Simulation summary

TPSSh run on antipolar orthorhombic ZrO₂, +4.5% [010]/[001] shear strain finished: calculated smallest direct gap = 4.902 eV [experiment: unstrained ZrO2 (monoclinic, P21/c): smallest direct gap 5.3 eV (electron energy loss spectroscopy)]
MN15 run on anticotunnite Li₂O, under biaxial strain of +3% in the (100) plane finished: calculated smallest direct gap = 8.623 eV
revM06 run on BaLa₂FeS₅ (I4/mcm), non-spin-polarized finished: calculated smallest direct gap = 3.179 eV
HISS run on C₆H₄N₂O₄ (P2₁/c) finished: calculated smallest direct gap = 3.590 eV, median energy of the optical transitions = 7.129 eV
r²SCAN+D3(BJ) run on C₁₀H₁₀Cl₂HgN₆O₂ (P1̄), 4.5 GPa finished: calculated smallest direct gap = 2.101 eV
HSE06+D3(BJ) run on C₁₄H₁₂N₂S₄ (P1̄) finished: calculated smallest direct gap = 1.606 eV, hole mass (harmonic mean over directions) = 3.973 m_e
HSE run on NaSrZrBiO₆ (F4̄3m) finished: calculated smallest direct gap = 3.254 eV
HSE run on CaRhO₆Br (P312) finished: calculated smallest direct gap = 2.852 eV, hole mass (harmonic mean over directions) = 2.514 m_e, shear modulus (Hill average) = 60.26 GPa, Young's modulus (Hill average) = 154.9 GPa, elastic constant C11 = 284.7 GPa, elastic constant C12 = 133.5 GPa
r²SCAN+rVV10 run on RbTlAg₂Te₂ (P3̄m1) finished: calculated smallest direct gap = 0.713 eV
HSE run on orthorhombic CsPbBr₃ finished: calculated smallest direct gap = 3.868 eV
B1WC run on ScGe₂BiTe₅ (P3m1), under biaxial strain of -3% in the (0001) plane finished: calculated smallest direct gap = 1.272 eV
GGA-PBEsol run on Cs₂CdS₂ (Ibam) finished: calculated smallest direct gap = 2.358 eV
AM05 run on Ba₄Al₆O₁₂Te (I4̄3m) finished: calculated smallest direct gap = 2.872 eV
PBE0 run on paraelectric BaAl₂O₄, under biaxial strain of +2.4% in the (0001) plane finished: calculated smallest direct gap = 6.252 eV [experiment: unstrained BaAl2O4 (P63): band gap 5.8 eV (approximate)]
r²SCANh run on wurtzite-kesterite Ag₂ZnSiS₄, 3 GPa finished: calculated smallest direct gap = 3.151 eV [experiment: Ag2ZnSiS4 (monoclinic, Pc) at ambient pressure: band gap 3.28 eV (direct)]
M06 run on C₈H₂₀Cu₂I₂N₄S₄ (P1̄), 2 GPa finished: calculated smallest direct gap = 4.002 eV
DD-r²SCANH run on BaCuSeF (P4/nmm) finished: calculated smallest direct gap = 2.908 eV [experiment: band gap 3.0 eV (optical measurement)]
HSE run on Ba₂ScBiPb₂O₉ (Cmmm) finished: calculated smallest direct gap = 2.132 eV, median energy of the optical transitions = 6.636 eV
HSE run on HfZrSi₂C₄ (P3m1), under biaxial strain of +4.5% in the (0001) plane finished: calculated smallest direct gap = 1.901 eV, median energy of the optical transitions = 5.261 eV
HISS run on Pb₂CdSeTe₂ (I4/mmm) finished: calculated smallest direct gap = 1.576 eV
DD-r²SCANH run on Ba₃Bi₂ (R3̄c) finished: calculated smallest direct gap = 1.562 eV
HSE run on Zn₂MoO₄ (C2/c) finished: calculated smallest direct gap = 1.487 eV
HSE run on BaHfSe₃ (I4/mcm) finished: calculated smallest direct gap = 1.682 eV
HSE run on Cd₂HgZn₂Te₅ (R3m) finished: calculated smallest direct gap = 1.117 eV
evGW0@PBEsol run on Al₃N₂P (Cmc2₁), in the Ga₃N₂P lattice finished: calculated smallest direct gap = 3.952 eV
MN15 run on AgNaIn₂S₄ (I4̄2m) finished: calculated smallest direct gap = 3.360 eV
vdW-DF3-opt1 run on monoclinic WO3 (P21/c), +1.5% biaxial strain in the (010) plane finished: calculated smallest direct gap = 1.274 eV [experiment: unstrained WO3 (P21/c): smallest direct gap 3.5 eV (direct optical gap, photoelectrochemical)]
HSE06+D3(BJ) run on C2N2Te3 (Pnma) finished: calculated smallest direct gap = 2.345 eV
DD-RSH-CAM run on Cs2Tl3I2Br3 (C2/m) finished: calculated smallest direct gap = 4.733 eV
r²SCAN+D3(BJ) run on C₆H₈I₄Hg₂N₂ (P1̄), 2 GPa finished: calculated smallest direct gap = 2.078 eV
DFT-LDA run on HfSn₃S₆Se₂ (P3m1) finished: calculated smallest direct gap = 0.754 eV
HSE run on BeZn3SeTe3 (Amm2) finished: calculated smallest direct gap = 2.082 eV, hole mass (harmonic mean over directions) = 0.279 m_e